First-principles data

When triclinic InGa4As2P3 in No. 1 is calculated with GFN1-xTB (tight binding), the volume is 23.3 Å^3/atom. When monoclinic ZrHfSi2 in No. 11 is calculated with PET-OMAD-S (machine-learned potential), the volume is 17.0 Å^3/atom. When Al3BN4 in P-43m is calculated with PET-OMAD-S (machine-learned potential), the volume is 9.2 Å^3/atom. When triclinic AlB5N5As in No. 1 is calculated with SevenNet-0+D3(BJ) (machine-learned potential), the volume is 12.0 Å^3/atom. We ran MACE-MPA-0 (machine-learned potential) on tetragonal Sr2ZrRuO6 in No. 87 and found that its volume is 13.5 Å^3/atom. When RbKZn2F6 in Fm-3m is calculated with PBE, the volume is 14.4 Å^3/atom. We ran PBEsol on orthorhombic ZrTi3S6O2 in No. 38 and found that its volume is 17.2 Å^3/atom. When NaCl-type sodium hydride is calculated with r2SCAN+D3(BJ)-ATM, the volume is 13.4 Å^3/atom. As measured, NaH (Fm-3m) has a volume of 14.53 Å³/atom (diffraction). When orthorhombic NiAl7 in No. 69 is calculated with PET-OMat-S (machine-learned potential), the volume is 15.2 Å^3/atom. When orthorhombic ZnCd2S3 in No. 36 is calculated with PET-OMat-S (machine-learned potential), the volume is 24.0 Å^3/atom. We ran PET-OMAD-S (machine-learned potential) on rhombohedral GaBSb2 in No. 160 and found that its volume is 22.8 Å^3/atom. We ran MACE-MPA-0 (machine-learned potential) on orthorhombic Si2ZrTiO8 in No. 25 and found that its volume is 15.9 Å^3/atom. When orthorhombic HfTiNb2Ge8 in No. 21 is calculated with PBE, the volume is 16.7 Å^3/atom. When ZrS2 in P63mc is calculated with PBE+D3(BJ), the volume is 22.1 Å^3/atom. We ran PBEsol on orthorhombic Ga3PAs2 in No. 44 and found that its volume is 21.8 Å^3/atom. When monoclinic In3GaSe4 in No. 8 is calculated with MACE-MPA-0+D3(BJ) (machine-learned potential), the volume is 28.9 Å^3/atom. We ran PBE+D3(BJ) on trigonal SeS3 in No. 152 (remark: doubtful) and found that its volume is 23.6 Å^3/atom. When Mo3SeS5 in Cm is calculated with GFN1-xTB (tight binding) (remark: doubtful: it relaxed to a cell whose proportions differ from the given one's by over 8%), the volume is 18.1 Å^3/atom. When trigonal Hg2SeTe in No. 156 is calculated with Stillinger-Weber (force field), the volume is 30.8 Å^3/atom. When cubic gallium(III) arsenide is calculated with PET-OMAD-S (machine-learned potential), the volume is 22.7 Å^3/atom. As measured, it has a volume of 22.59 Å³/atom (diffraction). We ran r2SCAN on chalcopyrite CuInSe2 in I-42d and found that its volume is 24.6 Å^3/atom. Measurements on CuInSe2 (I-42d) find a volume of 24.30 Å³/atom (293 K, diffraction). We ran LDA on trigonal Sn3SiGe5C9 in No. 157 and found that its volume is 12.5 Å^3/atom. We ran MACE-MPA-0+D3(BJ) (machine-learned potential) on orthorhombic WMoSe4 in No. 59 and found that its volume is 20.6 Å^3/atom. When Zr2AlN in P63/mmc is calculated with PET-OMat-S (machine-learned potential), the volume is 16.6 Å^3/atom.